We ran DFT-r2SCAN on B6Co21Sb2 (Fm-3m, No. 225) and found that its volume is 10.0 Å³/atom. In the lab, B6Co21Sb2 (Fm-3m) shows a volume of 10.25 Å³/atom (diffraction).

When MnO3Tc (R3c, No. 161) is calculated with DFT-r2SCAN, the energy of formation is -1.77 eV/atom.